First-principles data

With rVV10, we obtain for C26H12S8 (space group P-1) (at 2 GPa) a unit cell dimension a of 5.833 angstrom, a lattice constant b of 12.85 angstrom, a unit cell dimension c of 14.88 angstrom, a mass density of 1.848 g/cm³, a mean nearest-neighbor separation of 1.292 angstrom and a shortest S–neighbor distance in the first coordination shell of 1.716 angstrom. In the lab, C26H12S8 (P-1) shows a = 6.033, b = 13.627, c = 15.26 Å (single crystal, 113 K, single-crystal X-ray diffraction, on the paper's own axes).
With r²SCAN, we obtain for the Sr-Mg-Ga compound SrMgGa₄ (space group P6/mmm, no. 191) a unit cell dimension a of 4.527 angstrom, a unit cell dimension c of 7.215 angstrom, a mass density of 5.067 g/cm³ and a mean nearest-neighbor separation of 2.806 angstrom.
Calculations on BaLa₂O₄ (barium lanthanum oxide) (space group Cmcm, no. 63) with vdW-DF-C09 yield a hole conductivity effective mass (directional harmonic mean) of 1.742 m0.
With GGA-PBEsol, we obtain for F3 Ga1 H3 N1 (space group Aem2, no. 39) an effective mass of electrons of 0.54 m0.
Calculations on VNi2Ge (space group I4/mmm) with DFT-LDA yield an electronic density of states near the Fermi level (within about 0.2 eV) of 1.134 states/eV per atom, a mean Fermi speed of 1.715 10⁵ m/s, a degree of spin polarisation around EF of 32.29 % and a largest atomic spin magnetic moment of 0.516 μB.
With r²SCAN, we obtain for ordered K₀.₅Li₀.₅Sn₂Cl₅ (space group I422, no. 97) (remark: doubtful) an effective mass of electrons of 0.54 m0.
Calculations on ordered NbSe₀.₅S₀.₅ (space group Cm, no. 8) (biaxial ε∥ = -2%, (001) plane) with r²SCAN yield a unit cell dimension a of 6.592 angstrom, a lattice constant b of 6.671 angstrom, a unit cell dimension c of 12.37 angstrom, a mass density of 7.519 g/cm³, a mean nearest-neighbor separation of 2.525 angstrom and a shortest Se–neighbor distance in the first coordination shell of 2.534 angstrom.
With HSEsol, we obtain for half-Heusler TiNiGe (space group F-43m, no. 216) (ε_[111] = +0.8%, uniaxial) a theoretical energy band gap of 0.85 eV.